DFT results

## Al [P6/mmm]
hybrid DFT (HSE06) results
remark: without LO-TO splitting
top optical phonon: 321 cm⁻¹

## SiTi [P6₃/mmc]
PET-OMAD-S (machine-learned potential) results
remark: without LO-TO splitting
top optical phonon: 444 cm⁻¹

## Ba₃MgO [Pm-3m]
DFT (PBEsol) results
remark: without LO-TO splitting
top optical phonon: 138 cm⁻¹

## ordered In₀.₆₂₅Ga₀.₃₇₅Sb [R3m]
DFT (PBEsol) results
remark: without LO-TO splitting
top optical phonon: 207 cm⁻¹

## IrAg2CuAl4 [P3m1]
SevenNet-0 (machine-learned potential) results
remark: without LO-TO splitting
top optical phonon: 332 cm⁻¹

## InS₃Si [P-31m]
vdW-DF3-opt2 results
remark: without LO-TO splitting
top optical phonon: 565 cm⁻¹

## Au₂CrO₂ [P-3m1]
CHGNet 0.3.0 (machine-learned potential) results
remark: without LO-TO splitting
top optical phonon: 480 cm⁻¹

## ordered Sc₀.₅Ga₀.₂₅Al₀.₂₅N [P4/mmm], at 4.5 gigapascals
DFT (PBEsol) results
remark: without LO-TO splitting
top optical phonon: 740 cm⁻¹

## CsRbPdCl4 [Pmmm]
SevenNet-l3i5 (machine-learned potential) results
remark: without LO-TO splitting
top optical phonon: 319 cm⁻¹

## La3AgN3 [P4/mmm]
PET-OMat-S (machine-learned potential) results
remark: without LO-TO splitting
top optical phonon: 436 cm⁻¹

## Cu₈Mn [I4/mmm]
MACE-MPA-0 (machine-learned potential) results
remark: not the ground state; without LO-TO splitting
top optical phonon: 212 cm⁻¹

## CoGaNi₂ [P4/mmm]
DFT (PBEsol) results
remark: without LO-TO splitting
top optical phonon: 286 cm⁻¹

## Lu3ScC2F4 [Cm]
DFT (PBEsol) results
remark: without LO-TO splitting
top optical phonon: 631 cm⁻¹

## D03 Fe3Ga [Fm-3m]
DFT-LDA results
remark: without LO-TO splitting
top optical phonon: 286 cm⁻¹

## ordered Hf₀.₂₅Zr₀.₇₅NbN [I4mm]
DFT (PBEsol) results
remark: without LO-TO splitting
top optical phonon: 564 cm⁻¹

## ordered YHf₀.₅Ti₁.₅Ir₂ [C222], uniaxially strained by +1.6% along [100]
DFT (r2SCAN) results
remark: without LO-TO splitting
top optical phonon: 321 cm⁻¹

## AlB2-type B₂Cr [P6/mmm], +0.75% shear, axes [1-100] and [11-20]
DFT (r2SCAN) results
remark: without LO-TO splitting
top optical phonon: 890 cm⁻¹

## Ga₃NiSc₂ [P3m1]
DFT (r2SCAN) results
remark: without LO-TO splitting
top optical phonon: 252 cm⁻¹

## AgSn₂Te₃ [Immm], uniaxially strained by +2% along [010]
DFT (PBEsol) results
remark: without LO-TO splitting
top optical phonon: 123 cm⁻¹

## In₂N₆Sc₃Y [P3m1], (10-10) biaxial strain, ε = +3%
DFT (PBEsol) results
remark: without LO-TO splitting
top optical phonon: 590 cm⁻¹

## CaCs₂F₂H₂ [I4/mmm], at 2 gigapascals
hybrid DFT (HSE06) results
remark: without LO-TO splitting
top optical phonon: 995 cm⁻¹

## AsF₆Li [Fm-3m]
r2SCAN+D3(BJ)-ATM results
remark: without LO-TO splitting
top optical phonon: 709 cm⁻¹
measured: AsF6Li (R-3): highest zone-centre phonon 712 cm⁻¹ (powder, infrared absorption)

## Sn2TaSe4Te2 [C2/m]
r2SCAN+D3(BJ) results
remark: without LO-TO splitting
top optical phonon: 218 cm⁻¹

## ordered Ga₀.₆₂₅Al₀.₃₇₅P [P3m1]
DFT (r2SCAN) results
remark: without LO-TO splitting
top optical phonon: 478 cm⁻¹